| Formula | Space group | Functional | Volume [Å³ per atom] | expt. |
|---|---|---|---|---|
| ordered Sn0.5Ge0.5Te0.125S0.125Se0.75 | Pm, No. 6 | SevenNet-l3i5 (machine-learned potential) | 27 | - |
| Ti4VBi2 | I4/mcm | MACE-MPA-0 (machine-learned potential) | 20 | - |
| Ni2BaP2O8 | R-3, No. 148 | DFT-PBEsol | 12 | volume 11.91 Å³/atom (diffraction) |
| Ca5Au2 | C2/c | r²SCAN+D3(BJ)-ATM | 31 | volume 31.50 Å³/atom (diffraction) |